DFT results

We ran DFT-PBE on HgKSb (#194) (-4.5% [1-100] uniaxial strain) and found that its average volume per atom is 36.4 Å3/atom.
We ran GFN1-xTB (tight binding) on C5GeSi2 (#8) and found that its average volume per atom is 9.9 Å3/atom.
We ran DFT-r2SCAN on antifluorite lithium telluride and found that its average volume per atom is 22.9 Å3/atom. Experiment gives Li2Te (Fm-3m) a volume of 22.93 Å³/atom (diffraction).
When BaTl2 (#194) is calculated with PBE+D3(BJ), the average volume per atom is 33.8 Å3/atom.
When Zr2C (R-3m) is calculated with DFT-r2SCAN, the average volume per atom is 17.3 Å3/atom.
We ran DFT-PBEsol on NSeTa (#12) and found that its average volume per atom is 19.4 Å3/atom.
When GePt4Si3 (#6) ((100)-plane biaxial strain: -1.2%) is calculated with PET-OMat-S (machine-learned potential), the average volume per atom is 15.6 Å3/atom.
We ran PET-OMat-S (machine-learned potential) on stannite Cu2CdSnSe4 (I-42m) and found that its average volume per atom is 25.3 Å3/atom. When it is measured, the volume is 24.26 Å³/atom (diffraction).
When Ga2Pt2ScTa (#26) is calculated with DFT-r2SCAN, the average volume per atom is 16.4 Å3/atom.
We ran DFT-PBE on MoRu2 (#227) and found that its average volume per atom is 15.0 Å3/atom.
We ran PET-OMAD-S (machine-learned potential) on HfTi2W3N6 (P3m1) (+2% biaxial strain in the (0001) plane) and found that its average volume per atom is 10.3 Å3/atom.
We ran DFT-PBE on Bi2In5Sb3 (#160) and found that its average volume per atom is 38.0 Å3/atom.
We ran DFT-PBE on CHfN2Ti2 (#156) (+1% [0001] uniaxial strain) and found that its average volume per atom is 10.6 Å3/atom.
We ran DFT-r2SCAN on As2GaIn3Sb2 (#8) and found that its average volume per atom is 30.2 Å3/atom.
When F6LiVZn (#102) is calculated with PBE+U, the average volume per atom is 11.7 Å3/atom.
We ran DFT-PBE on Pb3S2Te (#139) and found that its average volume per atom is 30.0 Å3/atom.